1. Sr2Au4ZnGaIn2 (No. 21): HISS calculated E_gap 0.00 eV
2. SnTiS2Se2 (No. 156): vdW-DF-cx calculated E_gap 0.15 eV
3. beta-gallium(II) sulfide, under uniaxial strain of +0.75% in the [0001] direction: DD-r2SCANH calculated E_gap 2.81 eV [lab value: unstrained GaS (P63/mmc): band gap = 2.5 eV]
4. AuCu (R-3m): HSE06 calculated E_gap 0.00 eV
5. lithium peroxide (LiO) (No. 187): HSE06 calculated E_gap 4.10 eV [lab value: LiO (P63/mmc): optical gap = 3.0 eV (powder, 295 K, UV/Vis diffuse reflectance)]
6. Ca2Mg4SSe5 (No. 2): GW (G0W0@HSE06) calculated E_gap 4.09 eV
7. InMoO4F (No. 12), 3 GPa: HSE06 calculated E_gap 5.36 eV
8. Li2ZnSc2Se4S (No. 8): r2SCAN calculated E_gap 2.73 eV
9. tantalum arsenide (TaAs) (No. 109), under uniaxial strain of +1% in the [001] direction: HISS calculated E_gap 0.00 eV
10. ScYO3 (R-3): PBEsol0 calculated E_gap 6.90 eV [lab value: ScYO3 (amorphous): band gap = 6.0 eV (film)]
11. K2CaI4 (No. 12): evGW@r2SCAN calculated E_gap 7.01 eV
12. Nb4Co3Ir5 (P2/m): HSE12s calculated E_gap 0.00 eV